Simulation summary

| Compound | Symmetry | System | Functional | Remark | Result | lab value |
|---|---|---|---|---|---|---|
| Cu10CoNi | I4/mmm, no. 139 | - | PBEsol | - | S-wave velocity of the polycrystalline material 2.570 km s⁻¹; elastic Debye temperature θD 384.5 K | - |
| Ag2Cu2TiS4 | I-42m, no. 121 | - | v2-sregTM | - | theoretical energy band gap 1.58 eV | - |
| Mo2VSi6 | C222, no. 21 | - | PBEsol | - | electronic DOS in a window of about ±0.2 eV centered on the Fermi energy 0.314 states/eV per atom; polycrystalline shear modulus in the Voigt-Reuss-Hill approximation 164.2 GPa; polycrystalline Young's modulus (Hill) 390.9 GPa; Poisson's ratio (Hill) 0.190; polycrystalline longitudinal sound velocity 8.567 km s⁻¹; S-wave velocity of the polycrystalline material 5.300 km s⁻¹ | - |
| YCoAl5 | P4/mmm, no. 123 | in the ScCoAl5 lattice | AM05 | - | electronic DOS in a window of about ±0.2 eV centered on the Fermi energy 0.266 states/eV per atom | - |
| ordered Sn0.5Si0.125Ge0.375 | Pmm2, no. 25 | sheared by +6.75% between the [001] and [100] axes | HSE06 | - | theoretical energy band gap 0.00 eV | - |
| Ag2SiSe3 | C2/c, no. 15 | - | AK13 | - | electron band mass 0.19 m₀ | - |
| SrCaNI | P63mc | - | PBEsol | - | polycrystalline shear modulus in the Voigt-Reuss-Hill approximation 30.96 GPa; polycrystalline Young's modulus (Hill) 77.28 GPa; elastic tensor component C11 99.24 GPa; elastic tensor component C12 35.51 GPa; elastic tensor component C13 24.64 GPa | - |
| inverse spinel magnesium gallate | Imma, no. 74 | - | r2SCAN+D3(BJ)-ATM | - | volume 10.0 A^3/atom | - |
| Sc6Pd3Li2Ag | Immm | - | r²SCAN | - | average bond length from Li to its 8 closest atoms 2.892 Å | - |
| CdZn5S3Se3 | P3m1 | - | PBEsol | - | K0 68 GPa | - |
| In4Ga3Sb2As5 | R3m, no. 160 | - | PET-OMAD-S (machine-learned potential) | - | polycrystalline shear modulus in the Voigt-Reuss-Hill approximation 26.13 GPa; polycrystalline Young's modulus (Hill) 67.26 GPa; elastic tensor component C11 93.23 GPa; elastic tensor component C12 34.40 GPa; elastic tensor component C13 29.35 GPa; elastic tensor component C33 100.8 GPa | - |
| Zr2CuAl | I4/mmm | - | PBEsol | - | lowest zone-center optical phonon frequency (negative if imaginary) 101.0 cm^-1 | - |
| LN-type zinc metastannate | - | +1.5% [0001] uniaxial strain | PBEsol | doubtful | low-frequency dielectric constant 16.8 | - |
| RhCu3 | Cmmm | - | HSE06 | doubtful: it includes the strain energy of another functional's geometry | ΔEf 0.03 eV/atom | - |
| HfS3 | P21/m | -4.5% uniaxial strain along [010] | DD-PBE0 | - | theoretical minimum direct band gap 1.435 eV | HfS3 (monoclinic ZrSe3-type, P21/m): smallest direct gap = 2.3 eV (nanostructure, UV-vis-NIR absorption) |
| Al3GaN2As2 | Amm2 | - | r2SCAN+rVV10 | - | electronic DOS in a window of about ±0.2 eV centered on the Fermi energy 0.141 states/eV per atom | - |